{"formula": "WS3", "sg": "P4/nmm", "xc": "GGA-PBEsol", "average volume per atom [Å^3/atom]": 29.0}
{"formula": "Y5Ru4Ni", "sg": "P4/mmm", "xc": "GGA-PBEsol", "average volume per atom [Å^3/atom]": 18.8}
{"formula": "SnZn3Se4", "sg": "I-42m", "xc": "DFT-LDA", "average volume per atom [Å^3/atom]": 24.6}
{"formula": "Ba2AuN", "sg": "R-3m", "xc": "r2SCAN+D4", "average volume per atom [Å^3/atom]": 27.9}
{"formula": "PdSeS", "sg": "P3m1", "xc": "rVV10", "average volume per atom [Å^3/atom]": 19.5}
{"formula": "GaKS2", "sg": "Pna2_1", "xc": "GGA-PBEsol", "average volume per atom [Å^3/atom]": 25.4}
{"formula": "MnTlCl3", "sg": "Pnma", "xc": "r2SCAN+rVV10", "average volume per atom [Å^3/atom]": 24.4}
{"formula": "ordered TaSi0.5Ge1.5", "sg": "Amm2", "xc": "HSE06 hybrid DFT", "average volume per atom [Å^3/atom]": 15.6}
{"formula": "Ir7Co5", "sg": "Cmmm", "xc": "HSE06 hybrid DFT", "remark": "doubtful: the cell isn't fully relaxed", "average volume per atom [Å^3/atom]": 13.5}
{"formula": "Li4H16As3PC4O12", "sg": "P1", "xc": "r2SCAN+rVV10", "average volume per atom [Å^3/atom]": 10.2}
{"formula": "Lu2SiGeO7", "sg": "Cm", "xc": "r2SCAN-L", "average volume per atom [Å^3/atom]": 13.1}
{"formula": "IrCo3Ce2B4C2", "sg": "C222", "xc": "GGA-PBEsol", "average volume per atom [Å^3/atom]": 11.1}
{"formula": "Al2MoTi3", "sg": "P-3m1", "xc": "r2SCAN meta-GGA", "average volume per atom [Å^3/atom]": 15.9}
{"formula": "Pd3Ti", "sg": "I4/mmm", "measured": "Pd3Ti (Pm-3m): volume 13.94 Å³/atom (diffraction)", "xc": "MACE-MPA-0 (machine-learned potential)", "average volume per atom [Å^3/atom]": 15.2}
{"formula": "Ni4CoAu2In3", "sg": "Pm", "xc": "GGA-PBEsol", "average volume per atom [Å^3/atom]": 15.8}
{"formula": "NiPt2Ru3", "sg": "Cm", "xc": "r2SCAN meta-GGA", "average volume per atom [Å^3/atom]": 13.7}
{"formula": "NbLuO4", "sg": "C2/m", "xc": "GGA-PBEsol", "average volume per atom [Å^3/atom]": 14.6}
{"formula": "Ni2La3N3P2", "sg": "I4/mmm", "xc": "r2SCAN meta-GGA", "average volume per atom [Å^3/atom]": 15.5}
{"formula": "Ba2Ta2O7", "sg": "C2/m", "xc": "GGA-PBEsol", "average volume per atom [Å^3/atom]": 20.1}
{"formula": "BiSc2Se", "sg": "C2/m", "xc": "GGA-PBEsol", "average volume per atom [Å^3/atom]": 22.7}
{"formula": "Ta3Zr3Si2Ge", "sg": "P-62m", "xc": "r2SCAN+SOC", "average volume per atom [Å^3/atom]": 18.1}
{"formula": "Pb2Sn2SeTe3", "sg": "R-3m", "xc": "r2SCAN meta-GGA", "average volume per atom [Å^3/atom]": 32.2}
{"formula": "Al3NiMn2", "sg": "P4/mmm", "xc": "MACE-MPA-0 (machine-learned potential)", "average volume per atom [Å^3/atom]": 12.9}
{"formula": "Mn4Sr2SiGe3", "sg": "Amm2", "xc": "r2SCAN meta-GGA", "average volume per atom [Å^3/atom]": 20.6}
{"formula": "Al2NP", "sg": "P1", "xc": "HSE06 hybrid DFT", "average volume per atom [Å^3/atom]": 14.6}
{"formula": "Zr2SbO2", "sg": "Fmmm", "xc": "GGA-PBEsol", "remark": "doubtful: it relaxed to a cell whose proportions differ from the given one's by over 8%", "average volume per atom [Å^3/atom]": 15.3}
{"formula": "Ag3Cu2Al2", "sg": "R3m", "xc": "r2SCAN meta-GGA", "average volume per atom [Å^3/atom]": 15.2}
{"formula": "LaCaSrBaTe4", "sg": "P2/m", "xc": "r2SCAN+SOC", "average volume per atom [Å^3/atom]": 36.6}
{"formula": "ordered Sn0.5Si2.5N4", "sg": "F-43m", "xc": "AM05", "average volume per atom [Å^3/atom]": 9.1}
{"formula": "tolbachite (CuCl2)", "sg": "C2/m", "measured": "volume 21.92 Å³/atom (diffraction)", "xc": "rev-vdW-DF2", "average volume per atom [Å^3/atom]": 21.4}
{"formula": "Nb3AsP2", "sg": "Fdd2", "xc": "r2SCAN meta-GGA", "average volume per atom [Å^3/atom]": 16.5}
{"formula": "Ga2Al2P3As", "sg": "Cmm2", "xc": "BLYP+D3(BJ)", "average volume per atom [Å^3/atom]": 21.1}